With PET-OMAD-S (machine-learned potential), we obtain for trigonal In2AlPSb2 in P3m1 a bulk modulus K of 50 GPa. Calculations on orthorhombic ordered Ta0.5Nb0.5N in Pmm2 (+2.4% equibiaxial strain in (100)) with PET-MAD-S 1.6 (machine-learned potential) yield a volume of 11.3 Å³/atom. Calculations on SiO2 in P6222 (+2% uniaxial strain along [0001]) with HSE06@PBE yield a computed VBM–CBM gap of 7.48 eV. Measurements on unstrained SiO2 (quartz, P3121) find a band gap of 9.0 eV (approximate). Calculations on trigonal Y3Sc2InN6 in P3m1 with PBEsol yield an enthalpy of formation of -1.57 eV/atom. Calculations on MgGeO2 in P4mm with PBE+D3(BJ) yield an effective mass of electrons of 0.76 mₑ. With PBEsol, we obtain for trigonal ScLuO3 in P3m1 a lowest zone-center optical phonon frequency (negative if imaginary) of 149.7 1/cm, a mean high-frequency relative permittivity of 4.765, a n∞ (orientational average) of 2.183 and a ne − no of -0.067. With HSE03, we obtain for an ultrathin sheet of ordered MoSe0.5S1.5 (+1.6% in-plane biaxial strain) a computed smallest direct gap of 1.968 eV. Calculations on bcc Fe in Im-3m (-1.2% uniaxial strain along [001]) with PBEsol yield a ρ of 8.614 g cm⁻³, a mean nearest-neighbour (NN) spacing of 2.409 angstrom, a shortest bond length from Fe to its first coordination sphere of 2.409 angstrom, a longest Fe–X distance (X = first-shell neighbor) of 2.409 angstrom and an average Poisson strain of 0.407 %. Experimentally, unstrained Fe (Im-3m) has a density of 7897 kg/m³ (293 K, pure). With r²SCAN, we obtain for trigonal Au3In4Sn2 in P-3m1 (ordered, space group P-3m1, 33% unlike pairs) a ρ of 9.814 g cm⁻³, a mean nearest-neighbour (NN) spacing of 2.857 angstrom, a lattice parameter along the a axis of 4.653 angstrom and a lattice parameter c of 11.62 angstrom. With PBEsol, we obtain for HfNbN2 in P-6m2 an enthalpy of formation of -1.46 eV/atom. With r²SCANh, we obtain for SnO2 in P42/nmc a computed VBM–CBM gap of 2.35 eV. Experiment gives SnO2 (P42/mnm) a band gap of 3.5 eV (approximate). Calculations on TaNbS5 in I4mm with SevenNet-l3i5 (machine-learned potential) (remark: doubtful: it relaxed to a cell whose proportions differ from the given one's by over 8%) yield a lowest zone-center optical phonon frequency (negative if imaginary) of -86.90 1/cm. With revTPSS, we obtain for In3GaS6 in R3 (-1.5% biaxial strain in the (0001) plane) a volume of 21.0 Å³/atom. Calculations on rocksalt lead telluride in Fm-3m with MS2 yield a volume of 33.3 Å³/atom. Experimentally, it has a volume of 33.90 Å³/atom (diffraction). Calculations on an ultrathin sheet of tantalum ditelluride (+3% in-plane biaxial strain) with r²SCAN yield a density of states N(E) averaged over approximately EF ± 0.2 eV of 0.894 states/eV per atom, a strain energy of 22.13 meV atom⁻¹ and an average in-plane stress σ2D (+ tensile, − compressive) of 2.833 N/m. With PBEsol, we obtain for tetragonal HfTi2VO8 in P-4m2 (+3.6% equibiaxial strain in (001)) a strain along the (001) plane normal of -4.219 %.